DFT results

According to PBEsol, rhombohedral ordered Sn0.25Si0.75 [R3m] ([0001] axis strained uniaxially by -1.5%) has a volume of 23 Å³/atom. According to MACE-MPA-0 (machine-learned potential), orthorhombic ZrPbSc2O6 [Pmn2_1] ([100] axis strained uniaxially by +1.5%) has a volume of 13 Å³/atom. At the PBE level, NbNiAl2 [I-4m2] (+1.5% biaxial strain in the (001) plane) shows a volume of 15 Å³/atom. At the RPBE level, In2AlAsSb2 [P3m1] (at 2 GPa) shows a volume of 32 Å³/atom. According to PBEsol, orthorhombic Se (elemental selenium) [Pmma] ((100) biaxial strain, ε = +2.4%) has a volume of 22 Å³/atom. Experimentally, unstrained Se (P21/c) has a volume of 29.81 Å³/atom (299 K, diffraction). At the r²SCAN level, cubic SnPbBa2O6 [Fm-3m] shows a volume of 15 Å³/atom. At the PBEsol level, rhombohedral ordered In0.75Al0.25Sb [R3m] ((0001) biaxial strain, ε = +3%) shows a volume of 35 Å³/atom. According to PET-OMat-S (machine-learned potential), hexagonal Zn2Ni7CoLa2 [P-6m2] ((0001) biaxial strain, ε = +1%) has a volume of 15 Å³/atom. At the GFN1-xTB (tight binding) level, orthorhombic ordered W0.5Mo0.5Se2 [Pmmn] ([010] axis strained uniaxially by -0.5%) shows a volume of 19 Å³/atom. At the AM05 level, BaHfO2S [P4/mmm] shows a volume of 18 Å³/atom. According to PBEsol, orthorhombic Co2PtSi6 [Immm] has a volume of 14 Å³/atom. According to PBEsol, monoclinic MoRu2Ge2Si4 [Cm] has a volume of 14 Å³/atom. According to PET-OMat-S (machine-learned potential), rhombohedral SnCd5 [R32] ((0001) biaxial strain, ε = +2%) has a volume of 25 Å³/atom. At the PET-OMAD-S (machine-learned potential) level, rhombohedral ordered Hf0.6Ti0.4N [R-3m] ([0001] axis strained uniaxially by -1%) shows a volume of 11 Å³/atom. According to r²SCAN, defect chalcopyrite zinc indium telluride (at 6 GPa) has a volume of 30 Å³/atom. According to CHGNet 0.3.0 (machine-learned potential), orthorhombic CuPt2Fe [Pmmm] ([010] axis strained uniaxially by -1%) has a volume of 14 Å³/atom.